Simulation summary

- SnSi5 (P3m1): PBEsol GH 46.14 GPa, E_Hill 115.9 GPa, elastic constant C11 141.6 GPa, elastic constant C12 50.97 GPa, elastic constant C13 40.14 GPa, elastic constant C33 166.1 GPa
- CuCdO2 (P3m1): LDA formation energy -0.80 eV atom⁻¹
- Au (Fm-3m): r²SCAN V/N 17.8 A^3/atom; vs measured: volume = 16.88 Å³/atom (293 K, diffraction)
- Sr2RuPbO6 (P4/mmm): r²SCAN (remark: doubtful: it includes the strain energy of another functional's geometry) formation energy -1.92 eV atom⁻¹
- Sr3O2Se (P-3m1): PBEsol (remark: without LO-TO splitting) highest-frequency Γ mode without LO–TO splitting 383 cm^-1
- ordered Sn0.125Si0.375Ge0.5 (P-4m2), -0.8% uniaxial strain along [001]: r²SCAN (remark: without LO-TO splitting) highest-frequency Γ mode without LO–TO splitting 399 cm^-1
- ordered W0.5Mo0.5SeTe (P-6m2), +2.4% biaxial strain in the (0001) plane: LDA calculated minimum direct band gap 0.622 eV
- MgCdZnTe3 (P3m1): WC hole effective mass mh* harmonically averaged over directions 0.229 m_0
- Ta6NbC7 (Immm), +1% biaxial strain in the (001) plane: MACE-MPA-0 (machine-learned potential) V/N 11.4 A^3/atom
- Ta2Mo2TiC5 (I4/mmm): SevenNet-l3i5 (machine-learned potential) elastic constant C44 79.53 GPa, νH 0.316, longitudinal sound velocity vl (polycrystalline) 6.696 km s⁻¹, S-wave velocity of the polycrystalline material 3.472 km s⁻¹, θD^el 524.3 K
- Ge3N4 (P31c), +4.5% biaxial strain in the (0001) plane, other dimensions held: PBE0 calculated band gap 3.34 eV
- ordered Al0.5InGa0.5NAs (P2), +1.6% uniaxial strain along [010]: MACE-MPA-0 (machine-learned potential) E_strained − E_unstrained 0.853 meV/atom, uniaxial normal stress (compression negative) 0.913 GPa